## L21 AlTiCo2
revPBE+D3 results
ΔH_f: -0.68 eV per atom
lab value: formation enthalpy = -220 kJ/mol (powder, 298 K, high-temperature direct synthesis calorimetry)

## hexagonal MgB2
GGA-PBE results
ΔH_f: -0.13 eV per atom
lab value: formation enthalpy = -55.66 kJ/mol (calorimetry)

## karelianite (V2O3)
BEEF-vdW, with its ensemble's spread results
ΔH_f: -2.28 eV per atom
lab value: formation enthalpy = -1218.8 kJ/mol (hexagonal, 298 K)

## Cu3N (Pm-3m)
r²SCAN results
ΔH_f: 0.23 eV per atom
lab value: formation enthalpy = 75 kJ/mol (298 K)

## LaCuOSe (P4/nmm)
PBE+D3 results
ΔH_f: -2.04 eV per atom

## K3B6O10Cl (R3m)
revPBE results
ΔH_f: -2.26 eV per atom

## Ba2B6O9(OH)4 (P21)
BLYP results
ΔH_f: -2.32 eV per atom

## Sr4V2O21Se6 (Fdd2)
MS2 results
ΔH_f: -1.84 eV per atom

## Bi3TeO9B (P6_3)
BLYP results
ΔH_f: -1.43 eV per atom

## Ba3Cr2O8 (R-3m)
revPBE+D3 results
ΔH_f: -2.49 eV per atom

## CaO2H2 (P-3m1)
revTPSS results
ΔH_f: -1.80 eV per atom
lab value: formation enthalpy = -235.8 kcal/mol (portlandite, 298 K)

## CdI2-type GeI2 (P-3m1)
r2SCAN, corrected for spin-orbit coupling results
ΔH_f: -0.30 eV per atom
lab value: formation enthalpy = -77.83 kJ/mol (powder, 298 K, solution calorimetry)

## ZnSb2O6 (P4_2/mnm)
GGA-PBE results
ΔH_f: -1.35 eV per atom

## 1T-TiS2
revPBE+D3 results
ΔH_f: -1.36 eV per atom
lab value: formation enthalpy = -407 kJ/mol (powder, thermochemical tables of Kubaschewski et al.)

## beta-Cs2SO4
r2SCAN+D3 results
ΔH_f: -2.09 eV per atom
lab value: formation enthalpy = -1443 kJ/mol (298 K)

## FeKO2 (Pbca)
PBE+D3 results
ΔH_f: -1.57 eV per atom
lab value: formation enthalpy = -691 kJ/mol, or -1.79 eV/atom (298 K, thermochemical tables)

## AlTa4C3 (P6_3/mmc)
RPBE results
ΔH_f: -0.48 eV per atom

## 2H-WSe2 (P63/mmc)
HSE06+D3 results
ΔH_f: -0.64 eV per atom
lab value: formation enthalpy = -185.3 kJ/mol (298 K)

## SbSeI (Pnma)
r2SCAN+rVV10, corrected for spin-orbit coupling results
ΔH_f: -0.35 eV per atom
lab value: formation enthalpy = -22.3 kcal/mol (vapour pressure measurement)

## cubic perovskite MnTlCl3
r²SCAN results
ΔH_f: -1.47 eV per atom

## rock-salt YbS (Fm-3m)
HSE06+D3 results
ΔH_f: -2.46 eV per atom
lab value: formation enthalpy = -97.9 kcal/mol (298 K)

## La2MgTiO6 (P21/c)
rev-vdW-DF2 results
ΔH_f: -3.48 eV per atom

## Cu3Ba4Ge20 (Pm-3n)
revPBE results
ΔH_f: -0.27 eV per atom

## Heusler Mn2VAl (Fm-3m)
r2SCAN+D4 results
ΔH_f: -0.36 eV per atom

## Tl2Hg3S4 (C2/c)
vdW-DF3-opt2 results
ΔH_f: -0.24 eV per atom

## C15 V2Zr (Fd-3m)
HSE06+D3 results
ΔH_f: 0.01 eV per atom

## VAgK2S4 (Fddd)
SCAN results
ΔH_f: -1.12 eV per atom

## CrF2 (P2_1/c)
BEEF-vdW, with its ensemble's spread results
ΔH_f: -2.45 eV per atom
lab value: formation enthalpy = -2.688 eV/atom (298 K)

## Heusler MnRu2Si
vdW-DF-cx results
ΔH_f: -0.46 eV per atom

## GaBr3 (P2_1/c)
GGA-PBEsol results
ΔH_f: -0.78 eV per atom
lab value: GaBr3 (phase not stated): formation enthalpy = -1.002 eV/atom (298 K)

## ReO3-type ScF3
HSE06+D3 results
ΔH_f: -4.16 eV per atom
lab value: formation enthalpy = -1611.7 kJ/mol (298.15 K)

## tetragonal BaC2
HSEsol results
ΔH_f: 0.08 eV per atom
lab value: formation enthalpy = -18 kcal/mol, or -0.26 eV/atom (298 K)